{"formula": "VPtSe3Te", "sg": "Pm", "xc": "TASK", "net magnetization [μB/atom]": 0.2}
{"formula": "Ca6SbP5", "sg": "P31m", "xc": "HSE", "volume [Å³ per atom]": 26}
{"formula": "Cl", "sg": "I-43m", "xc": "r²SCAN+D3(BJ)", "volume [Å³ per atom]": 46, "expt.": "Cl (Cmce): volume = 27.89 Å³/atom (55 K, diffraction)"}
{"formula": "titanium selenide TiSe2", "sg": "#166", "case": "at 4 GPa", "xc": "HSE06+D3(BJ)", "volume [Å³ per atom]": 21, "expt.": "TiSe2 (P-3m1) at ambient pressure: volume = 21.80 Å³/atom (diffraction)"}
{"formula": "ZnS", "sg": "P63mc", "case": "+2.4% uniaxial strain along [11-20]", "xc": "PET-OMAD-S (machine-learned potential)", "volume [Å³ per atom]": 19, "expt.": "unstrained ZnS (4-layer polytype, P63mc): volume = 19.81 Å³/atom (diffraction)"}
{"formula": "BaLi4As2", "sg": "R-3m", "xc": "r²SCAN", "heat of formation [eV atom⁻¹]": -1.0}
{"formula": "Au3In3S3Te2Se", "sg": "Cm", "xc": "GGA-PBEsol", "density of electronic states g(E) within roughly 0.4 eV on either side of the Fermi level [states/eV per atom]": 0.310}
{"formula": "H8TiN2F6", "sg": "#164", "xc": "PET-OMat-S+D3(BJ) (machine-learned potential)", "volume [Å³ per atom]": 8, "expt.": "volume = 8.39 Å³/atom (diffraction)"}